First-principles data

With DFT-HSE06, we obtain for In3SbS6 (space group P21/m, #11) a calculated minimum direct band gap of 2.31 eV and a calculated SOC-corrected band gap of 2.23 eV. Calculations on Mg4NiTe4 (space group P-43m, #215) with r2SCAN+rVV10 yield a magnetization M of 0.0 μB per atom. With DFT-HSE06, we obtain for KLi2TaSi4O12 (space group C2) a calculated electronic band gap of 6.4 eV. With G0W0 from r2SCAN, we obtain for Zn2Ta2NF11 (space group Cmmm, #65) a calculated minimum direct gap minus fundamental gap from G0W0, excluding exciton binding of 0.00 eV. Calculations on Mg3Pt4Ag2Ga2Bi (space group I4/mmm, #139) with DFT-r2SCAN yield a magnetization M of 0.0 μB per atom. Calculations on SrTiO3 (space group R-3, #148) with r2SCAN+U+rVV10 yield an average volume per atom of 13 Å^3/atom. Experimentally, SrTiO3 (Pm-3m) has a volume of 11.85 Å³/atom (diffraction). Calculations on a (011) slab of RbNa2As (space group Pmmn, #59) with DFT-r2SCAN (remark: on (011), C next to Na and Rb, H to As) yield an E_FS(CH4 dissociation, adjacent fragments, r²SCAN) of 0.73 eV. With DFT-r2SCAN, we obtain for a (100) slab of B1 LaP a VBM depth below vacuum of 3.8 eV. Calculations on Mg2ZnO3 (space group Immm, #71) with evGW0 yield a calculated electronic band gap of 6.0 eV. With DFT-PBEsol, we obtain for the dilute limit of Cu doping in Ta2Si (space group I4/mcm, #140) a solution enthalpy ΔH_sol of copper of -0.37 eV, a solution energy of Cu referenced to its chemical potential at saturation of -0.17 eV, a volume change per Cu solute atom of -0.7 Å^3 and a heat of solution at saturation minus that from the element of 0.20 eV. Calculations on IrF3 (space group Pm-3m) with DFT-HSE06 yield an average volume per atom of 16 Å^3/atom. In the lab, IrF3 (R-3c) shows a volume of 12.13 Å³/atom (diffraction). With DFT-r2SCAN, we obtain for Ti3CrC4 (space group Cmmm, #65) a mass density of 5.17 g cm⁻³, a formation energy with respect to competing phases of 41 meV per atom, a cohesive energy E_c of 6.69 eV atom⁻¹ and an electronic density of states at the Fermi level N(E_F) of 0.24 per eV per atom. Calculations on CsTi24O6N21 (space group P-31m, #162) with DFT-r2SCAN yield an enthalpy of formation of -2.2 eV atom⁻¹. With DFT-r2SCAN, we obtain for a (112) slab of Sr5Ga2Ge (space group I4/mcm, #140) (remark: on (112), C next to Sr, H to Ga and Sr) a dissociative adsorption barrier of gas-phase CH4 (r2SCAN) of 0.85 eV, a r2SCAN activation energy for dissociation of adsorbed CH4 of 0.99 eV, an E_TS(CH4 dissociation, r²SCAN) of 0.85 eV and an E_FS(CH4 dissociation, adjacent fragments, r²SCAN) of -0.44 eV. Calculations on orthorhombic Bi2SiO5 (space group Cmc21, #36) with DFT-HSE06 yield a calculated minimum direct band gap of 4.02 eV and a calculated SOC-corrected band gap of 3.69 eV. Calculations on a (100) slab of Ra2InSb2F (space group P42/mcm, #132) with DFT-r2SCAN yield a VBM depth below vacuum of 3.5 eV. With DFT-r2SCAN, we obtain for WAl2C3 (space group Cmc21) a shear modulus of 85 GPa and an E-modulus of 219 GPa. With DFT-r2SCAN, we obtain for CaNiAl2 (space group Cmcm, #63) a magnetization M of 0.0 μB per atom. With HSE06+D3, we obtain for Sr19In2Sn19O40 (space group P1, #1) an enthalpy of formation of -2.1 eV atom⁻¹. With DFT-r2SCAN, we obtain for the (11-1) surface of Fe3Ga4 (space group C2/m) a work function Φ of 4.1 eV. Calculations on Sr2TaAs3O12 (space group P-31m, #162) with DFT-HSE06 yield an enthalpy of formation of -2.1 eV atom⁻¹. With r2SCAN+rVV10, we obtain for NiHfF7 (space group P21, #4) an enthalpy of formation of -3.1 eV atom⁻¹. With DFT-PBEsol, we obtain for Y2Si3O3N4 (space group P-421m) a bulk modulus of 165 GPa. Calculations on Y2O3 (space group Pn-3m, #224) with DFT-r2SCAN yield a mass density of 4.98 g cm⁻³, a formation energy with respect to competing phases of 504 meV per atom, a cohesive energy E_c of 6.72 eV atom⁻¹ and an electronic density of states at the Fermi level N(E_F) of 0.11 per eV per atom. In experiments on Y2O3 (Ia-3), the density is 5.01 g/cm³ (298 K). In experiments on Y2O3 (cubic, Ia-3), the cohesive energy is 7.27 eV per atom (atomization enthalpy at 298 K, thermochemical cycle). With DFT-r2SCAN, we obtain for SnGe9Si6 (space group F-43m) a bulk modulus of 78 GPa. With DFT-r2SCAN, we obtain for the dilute limit of O doping in Sc3Hf2TiC4 (space group C2/m, #12) an E_sol(O_C) of -6.36 eV, a solution energy of O on the C site at saturation of 0.49 eV and a volume change per O atom substituting for C of -3.4 Å^3. Calculations on a H_i center in Zn2Be8PoTe9 (space group P1, #1) with the study of a defect (r2SCAN+rVV10, against HSE06's band edges) yield a defect formation energy for a midgap Fermi level, minimized over the allowed atomic chemical potentials of 1.71 eV. Calculations on Ni9Cu3Ge4P2 (space group P-62m) with DFT-r2SCAN yield an enthalpy of formation of -0.2 eV atom⁻¹. With DFT-PBEsol, we obtain for Sc4Ti4WRu6Ir (space group Fm-3m, #225) an average volume per atom of 15 Å^3/atom. Calculations on Hf4Ta2TlPbB8 (space group P3m1, #156) with DFT-r2SCAN yield a mass density of 12.52 g cm⁻³, a formation energy with respect to competing phases of 111 meV per atom, a cohesive energy E_c of 6.73 eV atom⁻¹ and an electronic density of states at the Fermi level N(E_F) of 0.25 per eV per atom. With DFT-r2SCAN, we obtain for HoGaPO (space group P63/mmc, #194) an enthalpy of formation of -2.1 eV atom⁻¹. With DFT-r2SCAN, we obtain for ScGa3Al2 (space group P-3m1, #164) a bulk modulus of 84 GPa.